KCa$_{4}$As$_{3}$ [No. 123]; r2SCAN+rVV10 (remark: without LO-TO splitting); highest phonon wavenumber at q = 0 (without LO–TO splitting): 250 cm^-1
Li$_{2}$HF [No. 156]; r²SCAN (remark: without LO-TO splitting); highest phonon wavenumber at q = 0 (without LO–TO splitting): 1105 cm^-1
lithium tellurite [No. 36]; r2SCAN+rVV10 (remark: without LO-TO splitting); highest phonon wavenumber at q = 0 (without LO–TO splitting): 741 cm^-1
Hg$_{2}$SnS$_{4}$ [No. 82]; r²SCAN (remark: without LO-TO splitting); highest phonon wavenumber at q = 0 (without LO–TO splitting): 340 cm^-1
Ba$_{2}$CaBr$_{6}$ [No. 189]; r²SCAN (remark: without LO-TO splitting); highest phonon wavenumber at q = 0 (without LO–TO splitting): 150 cm^-1
potassium trifluorostannate(II) [No. 44]; r²SCAN (remark: without LO-TO splitting); highest phonon wavenumber at q = 0 (without LO–TO splitting): 430 cm^-1
6R-plumbous iodide; r2SCAN+rVV10 (remark: without LO-TO splitting); highest phonon wavenumber at q = 0 (without LO–TO splitting): 114 cm^-1 [observed: PbI2 (layered hexagonal, P-3m1): highest zone-centre phonon = 94.1 cm⁻¹ (film, 300 K, Raman)]
MgNiO$_{3}$ [No. 148]; r²SCAN (remark: without LO-TO splitting); highest phonon wavenumber at q = 0 (without LO–TO splitting): 692 cm^-1
AgLaOS [P4/nmm]; r2SCAN+rVV10 (remark: without LO-TO splitting); highest phonon wavenumber at q = 0 (without LO–TO splitting): 465 cm^-1
ThNbN3 [R3c]; r²SCAN (remark: without LO-TO splitting); highest phonon wavenumber at q = 0 (without LO–TO splitting): 866 cm^-1
FeSbS [No. 14]; r²SCAN (remark: without LO-TO splitting); highest phonon wavenumber at q = 0 (without LO–TO splitting): 413 cm^-1
yttrium(III) phosphate [No. 63]; r²SCAN (remark: without LO-TO splitting); highest phonon wavenumber at q = 0 (without LO–TO splitting): 1174 cm^-1 [observed: YPO4 (I41/amd): highest zone-centre phonon = 1058 cm⁻¹ (Raman)]
NaLiRa$_{2}$F$_{6}$ [No. 123]; r2SCAN+rVV10 (remark: without LO-TO splitting); highest phonon wavenumber at q = 0 (without LO–TO splitting): 523 cm^-1
lithium bisulfide [No. 9]; r²SCAN (remark: without LO-TO splitting); highest phonon wavenumber at q = 0 (without LO–TO splitting): 2647 cm^-1
Na$_{2}$MgSnTe$_{4}$ [No. 121]; r2SCAN+rVV10 (remark: without LO-TO splitting); highest phonon wavenumber at q = 0 (without LO–TO splitting): 259 cm^-1
Tl$_{3}$InCl$_{4}$ [No. 99]; r2SCAN+rVV10 (remark: without LO-TO splitting); highest phonon wavenumber at q = 0 (without LO–TO splitting): 180 cm^-1
gallium sesquioxide [No. 36]; r²SCAN (remark: without LO-TO splitting); highest phonon wavenumber at q = 0 (without LO–TO splitting): 780 cm^-1 [observed: Ga2O3 (beta (monoclinic), C2/m): highest zone-centre phonon = 766.2 cm⁻¹ (single crystal, Raman spectroscopy)]
strontium squarate [No. 140]; r²SCAN (remark: without LO-TO splitting); highest phonon wavenumber at q = 0 (without LO–TO splitting): 1829 cm^-1
Ba$_{2}$MgF$_{6}$ [No. 139]; r2SCAN+rVV10 (remark: without LO-TO splitting); highest phonon wavenumber at q = 0 (without LO–TO splitting): 561 cm^-1
PdGeO$_{3}$ [No. 51]; r2SCAN+rVV10 (remark: without LO-TO splitting); highest phonon wavenumber at q = 0 (without LO–TO splitting): 809 cm^-1
Ba$_{2}$Sr$_{2}$Ti$_{3}$GeO$_{12}$ [No. 166]; r²SCAN (remark: without LO-TO splitting); highest phonon wavenumber at q = 0 (without LO–TO splitting): 784 cm^-1
KBS$_{2}$O$_{8}$ [No. 130]; r²SCAN (remark: without LO-TO splitting); highest phonon wavenumber at q = 0 (without LO–TO splitting): 1410 cm^-1
pyrochlore lead pyrotantalate; HSE (remark: without LO-TO splitting); highest phonon wavenumber at q = 0 (without LO–TO splitting): 857 cm^-1
WMo$_{4}$As$_{2}$Se$_{8}$ [No. 44]; r²SCAN (remark: without LO-TO splitting); highest phonon wavenumber at q = 0 (without LO–TO splitting): 347 cm^-1